Band gap: theory against experiment

Ruddlesden–Popper Sr3Ti2O7 (I4/mmm): calculated: PBE0 4.22 eV; PBEsol 1.92 eV; r2SCAN 2.35 eV; HSE06 3.44 eV; GW (G0W0 from r2SCAN) 3.73 eV | measured: 3.2 eV (layered perovskite); 3.14 eV (powder, UV-visible diffuse reflectance); 3.44 eV (powder, 295 K, diffuse reflectance); 3.22 eV (optical gap, taken as an indirect gap, at an unstated temperature, by photocurrent spectroscopy)
monoclinic GaTe (C2/m): calculated: HSE06 1.68 eV; PBE 1.25 eV; GW (G0W0 from r2SCAN) 1.94 eV; PBE0 2.60 eV; r2SCAN 1.48 eV | measured: 1.65 eV (micro-photoluminescence); 1.66 eV (layered, 300 K); 1.8 eV (layered, 0 K); 1.7 eV (monoclinic)
BiTeCl (P63mc): calculated: GW (G0W0 from PBE) 1.83 eV; GW (G0W0 from LDA) 1.75 eV; GW (G0W0 from PBEsol) 1.71 eV; LDA 1.06 eV; HSE06 1.81 eV | measured: 0.7 eV (polar hexagonal layered, optical spectroscopy); 0.77 eV (an absorption edge that doping may raise slightly, at 5 K, by infrared transmission, on thin flakes)
anti-CdCl2-type Cs2O (R-3m): calculated: r2SCAN 1.30 eV; mBJ 2.84 eV; HSE06 2.27 eV; PBE0 2.68 eV; GW (G0W0 from PBE) 1.66 eV | measured: 2.0 eV